{"compound": "orthorhombic intermetallic Mg2LaNi (001) surface", "space_group": "Cmcm", "system": "d_slab = 16.5 Å", "method": "DFT-r2SCAN", "remark": "doubtful: it includes the strain energy of another functional's geometry", "surface energy γ [J/m²]": 0.98}
{"compound": "zinc-blende Sn0.5Si0.5", "method": "GFN1-xTB (tight binding)", "cell volume per atom [Å^3/atom]": 27.4}
{"compound": "SrS2", "space_group": "I4/mcm", "system": "neutral S interstitial, 24-atom cell", "method": "DFT (LDA)", "calculated width of the largest electronic gap close to E_F [eV]": 1.222, "calculated HOMO-LUMO gap [eV]": 1.222, "experiment": "SrS2 (C2/c): band gap = 2.47 eV (nanostructure, diffuse reflectance)"}
{"compound": "monoclinic HfSeTe", "space_group": "P2/m", "system": "nanosheet, 1-layer-thick film", "method": "PET-OMAD-S+D3(BJ) (machine-learned potential)", "enthalpy of formation [eV/atom]": -0.87}
{"compound": "rhombohedral ordered Sn0.5Ge0.25Si0.25 (11-20) surface", "space_group": "R3m", "system": "4.3-Å-thick slab passivated with hydrogen", "method": "r²SCAN+D3(BJ)", "remark": "doubtful: it includes the strain energy of another functional's geometry", "surface energy γ relative to the bulk crystal and gas-phase H2 [J/m²]": 0.431}
{"compound": "monoclinic yttrium indium oxide Y3InO6", "space_group": "Pc", "method": "DFT-r2SCAN", "enthalpy of formation [eV/atom]": -3.31}
{"compound": "NbW3S7Se", "space_group": "P3m1", "method": "r²SCAN+D3(BJ)", "a-axis lattice constant [Å]": 3.223, "lattice parameter c [Å]": 24.78}
{"compound": "monoclinic intermetallic GaPb2Sn2 (100) surface", "space_group": "P2/c", "system": "d_slab = 18.3 Å", "method": "DFT-PBEsol", "electron work function [eV]": 4.01}
{"compound": "tetragonal lithium gallate (001) surface", "space_group": "P4_12_12", "system": "d_slab = 8.0 Å", "method": "HSE06@PBE", "E_vac − E_VBM [eV]": 7.69}
{"compound": "tetragonal intermetallic RhPt (101) surface", "space_group": "P4/mmm", "system": "d_slab = 20.3 Å", "method": "DFT-PBE", "surface energy γ [J/m²]": 1.74}
{"compound": "trigonal Al4Bi2PSb", "space_group": "P3m1", "system": "neutral V_Sb, calculated in a cell of 32 atoms", "method": "DFT-r2SCAN", "mean outward relaxation of the nearest neighbours around the defect [Å]": -0.708, "maximum change in position of a host atom [Å]": 2.751}
{"compound": "zinc-blende SnC", "space_group": "F-43m", "system": "(110) surface, 3.6 Å film, hydrogen-capped", "method": "PBE+D3", "conduction band minimum below the vacuum level [eV]": 2.01}